compound  symmetry  expt.  method  remark  formation energy [eV per atom]
Pb$_3$SnC$_2$Ge$_2$  Pmm2  -  optB88-vdW  doubtful: it includes the strain energy of another functional's geometry  0.91
Ra$_2$AsI  R-3m  -  PET-MAD-S 1.6 (machine-learned potential)  -  -1.58
Zn$_3$S$_2$Se  P6$_3$mc  -  hybrid DFT (HSE06)  doubtful: it includes the strain energy of another functional's geometry  -0.93
Sn$_2$Pd$_2$CuAg$_3$  Amm2  -  SevenNet-0 (machine-learned potential)  -  -0.18
TiNi2  Cmcm  -  AM05  doubtful: it includes the strain energy of another functional's geometry  -0.42
lithium metatitanate (Li$_2$TiO$_3$)  Imm2  Li2TiO3 (C2/c): formation enthalpy -1670 kJ/mol, or -2.885 eV/atom  TM  -  -2.73
anticotunnite lithium oxide  -  Li2O (Fm-3m): formation enthalpy -598 kJ/mol (298 K, Kubaschewski thermochemical tables)  optB88-vdW  -  -2.02
GaInAg$_2$Ti$_2$  P-6m2  -  SCAN  doubtful: it includes the strain energy of another functional's geometry  -0.16
AlCu$_2$BSe$_4$  I-4  -  WC  -  -0.36
NaC$_2$O$_2$  C2/m  -  DFT (PBEsol)  -  -1.04
Ag$_2$Cd$_2$Ca  I4/mmm  -  MS2  doubtful: it includes the strain energy of another functional's geometry  -0.11
GaPt$_2$Sc  P6$_3$/mmc  -  optB88-vdW  -  -1.04